First-principles data

PBE run on wurtzite AlP (space group P63mc) finished: cell parameter a = 3.888 Å, c-axis lattice parameter = 6.381 Å, D_calc = 2.304 g/cc, mean nearest-neighbor separation = 2.382 Å, shortest interatomic distance = 2.382 Å [expt.: AlP (zincblende, F-43m): density 2.42 g/cm³ (298 K)]
LDA run on rutile hafnium(IV) oxide finished: cell parameter a = 4.777 Å, c-axis lattice parameter = 3.180 Å, D_calc = 9.634 g/cc, mean nearest-neighbor separation = 2.060 Å, shortest interatomic distance = 2.060 Å [expt.: HfO2 (phase not stated): density 10.2 g/cm³]
PBE run on silicon monophosphide (SiP), nanosheet finished: cell parameter a = 3.535 Å, lattice parameter b = 20.55 Å, thickness t measured between outermost atomic centres = 4.726 Å
PBE run on cubic ordered Sn0.875Si0.125 (space group No. 215) finished: cell parameter a = 6.509 Å
PBEsol run on rock salt nickelous oxide (remark: not the ground state) finished: cell parameter a = 4.097 Å [expt.: a = 4.168 Å (298 K)]
PBE run on trigonal TaWN2 (space group No. 156), under +0.8% of biaxial strain in the (0001) plane finished: cell parameter a = 3.077 Å, c-axis lattice parameter = 12.38 Å
PBE run on orthorhombic ordered Sn0.25Ge0.25Si0.5O2 (space group No. 65) finished: cell parameter a = 6.218 Å, lattice parameter b = 6.370 Å, c-axis lattice parameter = 5.796 Å
PBE+D3(BJ) run on monoclinic As2SSe2 (space group No. 8) finished: cell parameter a = 13.20 Å, lattice parameter b = 3.698 Å, c-axis lattice parameter = 9.139 Å, D_calc = 5.091 g/cc, mean nearest-neighbor separation = 2.460 Å, cell angle beta (conventional cell) = 96.20 degrees
PBE run on FeB-type YNi finished: cell parameter a = 7.155 Å, lattice parameter b = 4.124 Å, c-axis lattice parameter = 5.492 Å, D_calc = 6.050 g/cc, mean nearest-neighbor separation = 2.702 Å, shortest interatomic distance = 2.520 Å [expt.: a = 7.156, b = 4.124, c = 5.515 Å (diffraction, on the paper's own axes)]
PBE run on monoclinic ordered Ga2.5Al0.5N2P (space group No. 8), C on the N site (site 1 of 4), 8.33% C finished: cell parameter a = 12.82 Å, lattice parameter b = 3.362 Å, c-axis lattice parameter = 8.240 Å, average distance from the dopant site to its 4 nearest neighbors = 2.013 Å, change in cell volume per atom = -0.004 %
PBEsol run on cubic FeIrAl2 (space group No. 225) finished: cell parameter a = 5.846 Å, D_calc = 10.04 g/cc, mean nearest-neighbor separation = 2.531 Å, shortest interatomic distance = 2.531 Å
PBE run on rhombohedral zinc germanium dinitride (ZnGeN2) (space group No. 160) finished: cell parameter a = 3.224 Å, c-axis lattice parameter = 15.97 Å, D_calc = 5.753 g/cc, mean nearest-neighbor separation = 1.892 Å, shortest interatomic distance = 1.794 Å
PBE+D3(BJ) run on trigonal ordered In0.75Ga0.25Se0.5S0.5 (space group No. 156) finished: cell parameter a = 3.885 Å, c-axis lattice parameter = 16.31 Å
PBE run on ilmenite-type zinc metagermanate (space group No. 148) finished: cell parameter a = 5.041 Å, c-axis lattice parameter = 14.07 Å [expt.: a = 4.957, c = 13.86 Å (ilmenite type, high-pressure phase)]
PBE run on MoAl12 (space group Im-3) finished: cell parameter a = 7.584 Å [expt.: a = 7.575 Å (body-centred cubic)]
PBE run on TiMoN (space group I-4m2) finished: cell parameter a = 4.246 Å, c-axis lattice parameter = 8.029 Å, D_calc = 7.241 g/cc, mean nearest-neighbor separation = 2.083 Å, shortest interatomic distance = 2.079 Å
PBE run on orthorhombic K2SnTe3 (space group No. 64) finished: cell parameter a = 23.38 Å, lattice parameter b = 8.783 Å, c-axis lattice parameter = 8.827 Å, D_calc = 4.249 g/cc, mean nearest-neighbor separation = 3.065 Å, shortest interatomic distance = 2.781 Å [expt.: a = 23.151, b = 8.628, c = 8.654 Å (170 K, diffraction, on the paper's own axes)]
PBEsol run on orthorhombic InGa2As3 (space group No. 44) finished: cell parameter a = 4.106 Å, lattice parameter b = 12.33 Å, c-axis lattice parameter = 5.829 Å
r²SCAN run on tetragonal zirconium(IV) silicate (ZrSiO4) (space group No. 141) finished: cell parameter a = 6.623 Å, c-axis lattice parameter = 5.996 Å, D_calc = 4.629 g/cc, mean nearest-neighbor separation = 1.710 Å, shortest interatomic distance = 1.625 Å [expt.: a = 6.627, c = 5.979 Å (diffraction), density 4.6 g/cm³ (zircon, pycnometry)]
rVV10 run on trigonal Ge2SbAlTe5 (space group No. 156) finished: cell parameter a = 4.252 Å, c-axis lattice parameter = 17.15 Å
LDA run on TiSnO4 (space group I-4m2), Ga substituting for Sn, 1 in 5 finished: cell parameter a = 3.783 Å, c-axis lattice parameter = 10.23 Å, average distance from the dopant site to its 6 nearest neighbors = 2.042 Å, change in cell volume per atom = -1.633 %
PBEsol run on trigonal In2Al4PAs5 (space group No. 156), Si on the Al site (next to 2 Al, 3 As and 3 P), 1 in 12 finished: cell parameter a = 3.777 Å, c-axis lattice parameter = 18.72 Å, average distance from the dopant site to its 8 nearest neighbors = 2.651 Å, change in cell volume per atom = -0.095 %
r2SCAN+D3(BJ) run on trigonal PtSTe (space group No. 164) finished: cell parameter a = 3.816 Å, c-axis lattice parameter = 9.915 Å, D_calc = 9.420 g/cc, mean nearest-neighbor separation = 2.557 Å, average distance from S to its 3 nearest neighbors = 2.465 Å
PBEsol run on trigonal ordered W0.5Mo0.5Al5 (space group No. 149) finished: cell parameter a = 4.879 Å, c-axis lattice parameter = 8.827 Å
PBEsol run on hexagonal germanium(IV) oxide finished: cell parameter a = 4.988 Å, c-axis lattice parameter = 5.693 Å, D_calc = 4.249 g/cc, mean nearest-neighbor separation = 1.754 Å, shortest interatomic distance = 1.754 Å [expt.: a = 4.972, c = 5.684 Å (trigonal, C8 type), density 4.2797 g/cm³ (quartz form, X-ray)]
PBE+D3(BJ) run on hexagonal InVP2I2 (space group No. 187) finished: cell parameter a = 3.764 Å, c-axis lattice parameter = 12.31 Å
PBEsol run on layered LiTiO2 (space group No. 166), Bi on the Ti site, 14.3% Bi finished: cell parameter a = 2.984 Å, c-axis lattice parameter = 14.83 Å, average distance from the dopant site to its 6 nearest neighbors = 2.283 Å, change in cell volume per atom = 7.619 %
PBEsol run on γ-trigermanium tetranitride (space group No. 227) finished: cell parameter a = 8.233 Å, D_calc = 6.521 g/cc, mean nearest-neighbor separation = 1.925 Å, average distance from Ge to its 4 nearest neighbors = 1.962 Å [expt.: a = 8.213 Å (γ, spinel), density 6.57 g/cm³ (γ, spinel)]
PBE run on rhombohedral ordered InP0.75As0.25 (space group No. 160), Ge on the As site, 1 in 4 finished: cell parameter a = 4.232 Å, c-axis lattice parameter = 41.86 Å, average distance from the dopant site to its 4 nearest neighbors = 2.628 Å, change in cell volume per atom = 0.062 %
PBEsol run on tetragonal Cd2SnS2Se (space group No. 107) finished: cell parameter a = 3.954 Å, c-axis lattice parameter = 16.75 Å
r²SCAN run on WReO6 (space group Fm-3m), Ta substituting for W, 1 in 4 finished: cell parameter a = 7.594 Å, average distance from the dopant site to its 6 nearest neighbors = 1.953 Å, change in cell volume per atom = 0.885 %
r²SCAN run on trigonal rubidium hexafluorostannate(IV) (Rb2SnF6) (space group No. 164) finished: cell parameter a = 6.044 Å